First-principles data

Compound  Space group  Functional  Remark  Magnetization M [μB/atom]  measured
Na3Ti3Mo4Si4N16  P3m1  r2SCAN meta-GGA  -  0.00  -
Ca3Mg2RuO3  P4/nmm  r²SCAN+rVV10  -  0.00  -
CsK3LaBi3S8  R-3m  r²SCAN+rVV10  -  0.00  -
Li2Be8C3N2  R-3m  r2SCAN meta-GGA  -  0.00  -
Bi5Te4Se2Cl2  R-3m  r²SCAN+rVV10  -  0.00  -
Be6BPO4N4  Pnma  r²SCAN+rVV10  -  0.00  -
Ca3MgBi2I2  Cc  r2SCAN meta-GGA  -  0.00  -
KU2N2Te2  I4/mmm  r2SCAN meta-GGA  -  0.43  -
Hf2GaC  Cmcm  r2SCAN meta-GGA  -  0.00  -
FeOF  Pbam  r²SCAN+U  -  0.00  -
CaGeAs  P21/m  r²SCAN+rVV10  -  0.00  -
CaMgSi  Pnma  r2SCAN meta-GGA  -  0.00  -
Ti3TaNbC4N  Cm  r2SCAN meta-GGA  -  0.00  -
MgMo3F20  P-1  r²SCAN+U+rVV10  -  0.00  -
Ir2Be  P-3m1  r²SCAN+rVV10  -  0.00  -
Mg4HfTi3N8  R-3m  r²SCAN+rVV10  -  0.00  -
Ti3Au4Sn4  I-42m  r2SCAN meta-GGA  -  0.00  -
PaAl2  P6/mmm  r2SCAN meta-GGA  -  0.00  -
β-SrCN2  -  r²SCAN+rVV10  -  0.00  -
Pt3Bi5Se  P31m  r²SCAN+D4  -  0.00  -
NaHf6TaC6Bi2  P-3m1  r2SCAN meta-GGA  -  0.00  -
RbNaIn2F6  Pc  r²SCAN+rVV10  -  0.00  -
Zr35WReAl17C18  P3m1  r2SCAN meta-GGA  the magnetic order is undecided  0.01  -
Tl2WO4  P-1  r²SCAN+rVV10  -  0.00  -
C15 ScFe2  -  DFT (PBEsol)  -  0.83  ScFe2 (P63/mmc): saturation moment per atom = 0.7733 μB (powder, 4 K, magnetometry)
Cu2Fe3S10  P1  r2SCAN meta-GGA  the magnetic order is undecided  0.07  -
HfZr3SnB2N2  P63mc  DFT (PBEsol)  -  0.00  -
Pb2Ti12W6N21  P-3  r2SCAN meta-GGA  -  0.00  -
ThPo2  Pnma  r2SCAN meta-GGA  -  0.00  -
AuAl  P4/nmm  r2SCAN meta-GGA  -  0.00  -
BaZrSn  P4/nmm  r²SCAN+rVV10  -  0.00  -
HfSi5N8  Cmc21  HSE06 hybrid DFT  -  0.00  -